DFT results

- akimotoite (MgSiO3) (R-3): PBE0 calculated largest energy gap near the Fermi level 8.883 eV, calculated ε(lowest unoccupied) − ε(highest occupied) 8.883 eV [observed: MgSiO3 (enstatite, Pbca): band gap = 8.8 eV (300 K, normal-incidence specular reflectance)]
- trigonal In₇GaSe₅S₃ (P3m1, #156), Sb atom occupying a S lattice site (Sb_S) (site 3 of 3), 1/12 substitution: r2SCAN+D3(BJ) calculated largest energy gap near the Fermi level 0.255 eV, calculated ε(lowest unoccupied) − ε(highest occupied) 0.000 eV
- monoclinic Y₂Sc₃In₃N₈ (C2/m, #12), P atom occupying a N lattice site (P_N) (site 3 of 5), 1/16 substitution: HSE06 calculated largest energy gap near the Fermi level 1.776 eV, calculated ε(lowest unoccupied) − ε(highest occupied) 1.776 eV
- orthorhombic GaAl₅N₆ (Amm2, #38), neutral vacant N site (Va_N) (site 5 of 6), 48 atoms/cell: sX-LDA calculated largest energy gap near the Fermi level 2.290 eV, calculated ε(lowest unoccupied) − ε(highest occupied) 0.833 eV, total spin moment m_s of the cell 1 μ_B, maximum site-projected spin moment 0.096 μ_B
- rhombohedral CrGaB₂O₆ (R3̄, #148): GW (G0W0@r2SCAN) calculated largest energy gap near the Fermi level 5.338 eV, calculated ε(lowest unoccupied) − ε(highest occupied) 5.338 eV
- tetragonal cadmium diarsenide (CdAs₂) (I4₁22, #98): HSEsol calculated largest energy gap near the Fermi level 0.857 eV, calculated ε(lowest unoccupied) − ε(highest occupied) 0.857 eV [observed: band gap = 1.0 eV (approximate value, crystalline)]
- chalcopyrite zinc germanium phosphide, Ag atom occupying a Zn lattice site (Ag_Zn), 1/10 substitution: HSE06 calculated largest energy gap near the Fermi level 1.652 eV, calculated ε(lowest unoccupied) − ε(highest occupied) 0.000 eV [observed: undoped ZnGeP2 (I-42d): band gap = 2.0 eV (single crystal, absorption edge and electroreflectance)]
- monoclinic In₃Ga₅P₇Sb (Pm, #6), Al atom occupying an In lattice site (Al_In) (site 2 of 3), 1/6 substitution: HSE06 calculated largest energy gap near the Fermi level 0.514 eV, calculated ε(lowest unoccupied) − ε(highest occupied) 0.514 eV
- tetragonal aluminum monoxycarbide (Al₂CO) (I4̄2d, #122), S atom occupying an O lattice site (S_O), 1/8 substitution: HSE06 calculated largest energy gap near the Fermi level 2.281 eV, calculated ε(lowest unoccupied) − ε(highest occupied) 2.281 eV
- delafossite silver indium oxide (R3̄m, #166), vanadium atom occupying an Ag lattice site, 1/13 substitution: r²SCAN (remark: doubtful: the moment doesn't fit the electron count, so bands are partly filled on this k-mesh) calculated largest energy gap near the Fermi level 0.242 eV, calculated ε(lowest unoccupied) − ε(highest occupied) 0.000 eV [observed: undoped AgInO2 (α, delafossite, R-3m): band gap = 1.92 eV]
- Pt₃TeS₅, free-standing 2D crystal: HSE06 calculated largest energy gap near the Fermi level 1.834 eV, calculated ε(lowest unoccupied) − ε(highest occupied) 1.834 eV
- monoclinic CuO₂F₂ (C2/m, #12): rVV10 (remark: doubtful: the cells may be in different spin or electronic states, so their differences needn't come from the stated change) calculated largest energy gap near the Fermi level 0.521 eV, calculated ε(lowest unoccupied) − ε(highest occupied) 0.019 eV
- triclinic sodium manganese pyrophosphate (Na₂MnP₂O₇) (P1̄, #2): HSE03 calculated largest energy gap near the Fermi level 4.692 eV, calculated ε(lowest unoccupied) − ε(highest occupied) 4.692 eV, maximum site-projected spin moment 4.459 μ_B
- double perovskite MgLa₂PtO₆, Ca atom occupying a Mg lattice site (Ca_Mg), 1/4 substitution: HSE06 calculated largest energy gap near the Fermi level 3.735 eV, calculated ε(lowest unoccupied) − ε(highest occupied) 3.735 eV
- TiO2-II (Pbcn): TPSS calculated largest energy gap near the Fermi level 2.889 eV, calculated ε(lowest unoccupied) − ε(highest occupied) 2.889 eV [observed: TiO2 (Pbcn): optical gap = 3.18 eV (nanostructure, roughly, taken as an indirect gap, at an unstated temperature, by EELS and diffuse reflectance, on a nanocrystalline powder)]
- K2SCl6 (Fm-3m): HSE06 calculated largest energy gap near the Fermi level 2.733 eV, calculated ε(lowest unoccupied) − ε(highest occupied) 2.733 eV
- TlBi2Cl7 (P-1), neutral Tl vacancy, 40-atom cell: r²SCAN calculated largest energy gap near the Fermi level 2.588 eV, calculated ε(lowest unoccupied) − ε(highest occupied) 0.512 eV
- trigonal CsKCd₂P₂ (P3̄m1, #164), neutral Cs on the K site (Cs_K), 24 atoms/cell: r²SCAN calculated largest energy gap near the Fermi level 0.748 eV, calculated ε(lowest unoccupied) − ε(highest occupied) 0.748 eV
- orthorhombic Ga₂GeO₅ (Pnnm, #58): HISS calculated largest energy gap near the Fermi level 5.776 eV, calculated ε(lowest unoccupied) − ε(highest occupied) 5.776 eV
- tetragonal CsCaHF₂ (P4/mmm, #123), Rb atom occupying a Cs lattice site (Rb_Cs), 1/8 substitution: DSH calculated largest energy gap near the Fermi level 7.492 eV, calculated ε(lowest unoccupied) − ε(highest occupied) 7.492 eV
- rhombohedral MgZn₆S₆Se (R3m, #160): PBEsol calculated largest energy gap near the Fermi level 1.568 eV, calculated ε(lowest unoccupied) − ε(highest occupied) 1.568 eV
- monoclinic CuZnGaSe₃ (Cm, #8), Cd atom occupying a Zn lattice site (Cd_Zn), 1/6 substitution: GW (G0W0@r2SCAN) calculated largest energy gap near the Fermi level 0.787 eV, calculated ε(lowest unoccupied) − ε(highest occupied) 0.787 eV
- chalcopyrite CuBSe2 (I-42d), W substituting for Cu, 1 in 8: RS-DDH calculated largest energy gap near the Fermi level 0.464 eV, calculated ε(lowest unoccupied) − ε(highest occupied) 0.000 eV, total spin moment m_s of the cell 1 μ_B, maximum site-projected spin moment 0.536 μ_B
- SrAl4O7 (C2/c): PBE0 calculated largest energy gap near the Fermi level 6.290 eV, calculated ε(lowest unoccupied) − ε(highest occupied) 6.290 eV [observed: SrAl4O7 (C2/c): optical gap = 5.11 eV (powder, doped with 15% Dy3+, combustion synthesis, UV absorption)]